Computed values

1. Sr4Cr3O10 [I4/mmm], -0.8% biaxial strain in the (001) plane: CHGNet 0.3.0 (machine-learned potential) (remark: not the ground state) V/N 12 Å3/atom
2. Sn5Ge2C3 [R3m]: MACE-MPA-0 (machine-learned potential) V/N 21 Å3/atom
3. cubic Kr [Fm-3m], at 4 GPa: rVV10 V/N 32 Å3/atom
4. cubic TiSiO4 [F-43m]: DFT-r2SCAN V/N 20 Å3/atom
5. VCo2Pt [P4/mmm]: SevenNet-0 (machine-learned potential) V/N 12 Å3/atom
6. tetragonal SnGaYSi [P4/mmm], +2% biaxial strain in the (110) plane: DFT-PBEsol V/N 21 Å3/atom
7. V2Al [Cmcm]: HSEsol V/N 13 Å3/atom
8. hexagonal Mg3N2 [P63/mmc]: PET-OMAD-S (machine-learned potential) V/N 13 Å3/atom
9. tetragonal ordered Mo0.5W0.5Si2 [P4/nmm], +1% biaxial strain in the (001) plane: TM V/N 14 Å3/atom
10. monoclinic Ag3POS3 [Cm]: DFT-HSE06 V/N 21 Å3/atom
11. B2 PbTe: TPSS V/N 31 Å3/atom [observed: PbTe (Fm-3m): volume = 33.61 Å³/atom (298 K, diffraction)]
12. rhombohedral Cu4Pt3 [R3m]: PET-OMAD-S (machine-learned potential) V/N 13 Å3/atom
13. tetragonal HfCdCu2Se4 [I-42m], +0.5% uniaxial strain along [001]: DFT-PBEsol V/N 24 Å3/atom
14. monoclinic Co3ZrGe2Si2 [Pm]: MACE-MPA-0 (machine-learned potential) V/N 14 Å3/atom
15. orthorhombic ordered Ba2Sr0.5Ca0.5NBi [Cmmm]: DFT-PBEsol V/N 30 Å3/atom
16. orthorhombic ordered Al0.625Ga0.375N [C222]: DFT-PBEsol V/N 9 Å3/atom
17. tetragonal AlCuIr2 [P4/mmm]: vdW-DF-C09 V/N 13 Å3/atom
18. rhombohedral NiCoMn5 [R3m], +2% biaxial strain in the (0001) plane: PET-OMAD-S (machine-learned potential) V/N 11 Å3/atom
19. NbSi [Cmmm]: DFT (LDA) V/N 15 Å3/atom
20. CaCu2Al [P63/mmc]: DFT-r2SCAN V/N 19 Å3/atom
21. CdZn2O3 [P3m1], +0.75% biaxial strain in the (10-10) plane: BEEF-vdW V/N 14 Å3/atom
22. NaCl-type NpSe: OFR2 V/N 24 Å3/atom
23. hexagonal InB2N3 [P63/m]: vdW-DF2 (remark: doubtful: it relaxed to a cell whose proportions differ from the given one's by over 8%) V/N 12 Å3/atom
24. cubic AlCr [Fd-3m], -1.5% biaxial strain in the (110) plane: PET-OMat-S (machine-learned potential) V/N 13 Å3/atom
25. cubic ordered SrZr0.5Ti0.5O3 [Fm-3m]: DFT-r2SCAN V/N 13 Å3/atom
26. trigonal SbSe [P-3m1]: rev-vdW-DF2 V/N 28 Å3/atom
27. trigonal W5Ti4 [P-3m1]: EAM (force field) V/N 17 Å3/atom
28. Mo2W2PdPt7 [Pmm2], -1.5% biaxial strain in the (001) plane: DFT-PBEsol V/N 15 Å3/atom
29. tetragonal CuAg3S2 [I41/a]: DFT-PBEsol V/N 18 Å3/atom [observed: CuAg3S2 (I41/amd): volume = 18.41 Å³/atom (diffraction)]
30. monoclinic Ni3Co4Cu [C2/m]: DFT-r2SCAN V/N 11 Å3/atom
31. monoclinic GaInRb2As2O [Cm], at 4 GPa: DFT-r2SCAN V/N 24 Å3/atom
32. monoclinic MnAg2MgO4 [P2/m], -1.5% biaxial strain in the (001) plane: DFT-PBEsol V/N 11 Å3/atom